{"compound": "ScInN2", "space_group": "Cm", "method": "mBJ", "calculated Eg (direct) [eV]": 2.626}
{"compound": "Cd4MgS4Se", "space_group": "R3m, no. 160", "method": "SG4", "calculated Eg (direct) [eV]": 0.873}
{"compound": "Cu2In4SbPTe4", "space_group": "C222, no. 21", "method": "HSE", "calculated Eg (direct) [eV]": 0.721, "hole eff. mass (directional harmonic avg.) [mₑ]": 0.150}
{"compound": "HfTeH2", "space_group": "R3m, no. 160", "method": "HSE", "calculated Eg (direct) [eV]": 1.332}
{"compound": "Li4BaAs2", "space_group": "R-3m, no. 166", "method": "HSE", "calculated Eg (direct) [eV]": 1.794}
{"compound": "RbMgTlF4", "space_group": "I4mm, no. 107", "system": "in the KMgTlF4 lattice", "method": "HSE", "calculated Eg (direct) [eV]": 5.258}
{"compound": "InGaP2", "space_group": "Cmmm", "system": "at 1.5 GPa", "method": "N12", "calculated Eg (direct) [eV]": 1.391, "lab value": "InGaP2 (alloy, F-43m) at ambient pressure: band gap = 1.9 eV (295 K)"}
{"compound": "Ga3AlBN5", "space_group": "R3m, no. 160", "method": "HISS+SOC", "calculated Eg (direct) [eV]": 4.840, "hole eff. mass (directional harmonic avg.) [mₑ]": 0.598}
{"compound": "Al4P2AsSb", "space_group": "Amm2, no. 38", "system": "(001)-plane biaxial strain: +1.5%", "method": "LDA", "calculated Eg (direct) [eV]": 0.616}
{"compound": "BeCd3Se2Te2", "space_group": "Pmm2, no. 25", "method": "GGA-PBEsol", "calculated Eg (direct) [eV]": 0.655}
{"compound": "K2Li4BiSb", "space_group": "Pmm2, no. 25", "system": "uniaxial [001] strain of -1.5%", "method": "WC", "calculated Eg (direct) [eV]": 0.580}
{"compound": "tellurium disulfide", "space_group": "R-3m, no. 166", "system": "(0001) biaxial strain, ε∥ = -3%, ε⊥ = 0", "method": "HSE06+D3", "calculated Eg (direct) [eV]": 1.123, "E_strained − E_unstrained [meV/atom]": 18.73, "average of the two in-plane principal stresses (tension taken as positive) [GPa]": -4.223}
{"compound": "α-cadmium diphosphide", "method": "HSE", "calculated Eg (direct) [eV]": 2.430, "lab value": "CdP2 (P43212): band gap = 2.02 eV (single crystal, 293 K)"}
{"compound": "In5GaP6", "space_group": "P3m1, no. 156", "method": "HSE", "calculated Eg (direct) [eV]": 1.267}
{"compound": "cadmium silicon phosphide chalcopyrite", "system": "uniaxial [100] strain of +1.5%", "method": "HSE", "calculated Eg (direct) [eV]": 1.958, "E_strained − E_unstrained [meV/atom]": 1.274, "applied uniaxial stress (σ > 0 for tension) [GPa]": 1.297, "lab value": "unstrained CdSiP2 (I-42d): smallest direct gap = 2.71 eV (300 K, reflectance spectra)"}
{"compound": "HfGe3O8", "space_group": "C2/m, no. 12", "method": "r²SCANh", "calculated Eg (direct) [eV]": 3.687}
{"compound": "K4BeAs2", "space_group": "R-3m, no. 166", "method": "HSE", "calculated Eg (direct) [eV]": 1.572}
{"compound": "MgCd3Se4", "space_group": "P3m1, no. 156", "method": "GGA-PBEsol", "calculated Eg (direct) [eV]": 0.869}
{"compound": "SrO3", "space_group": "Aea2, no. 41", "method": "HSE", "calculated Eg (direct) [eV]": 4.478}
{"compound": "InAl7N8", "space_group": "P3m1, no. 156", "method": "SCAN", "calculated Eg (direct) [eV]": 1.732}
{"compound": "1T-platinum disulfide", "system": "(10-10)-plane biaxial strain: +3%", "method": "HISS", "calculated Eg (direct) [eV]": 2.059}
{"compound": "cubic BaZrO3", "space_group": "Pm-3m", "system": "+2% uniaxial strain along [001], other dimensions held", "method": "HSE", "calculated Eg (direct) [eV]": 4.849, "lab value": "unstrained BaZrO3 (cubic perovskite, Pm-3m): smallest direct gap = 5.3 eV (Γ-Γ)"}
{"compound": "AlBN2", "space_group": "Cm, no. 8", "system": "(010)-plane biaxial strain: +0.5%", "method": "HSE", "calculated Eg (direct) [eV]": 4.009}
{"compound": "silver indium telluride", "space_group": "I-42d, no. 122", "system": "(100)-plane biaxial strain: -0.8%", "method": "M11", "calculated Eg (direct) [eV]": 5.050, "lab value": "unstrained AgInTe2 (I-42d): smallest direct gap = 1.12 eV (300 K, absorption)"}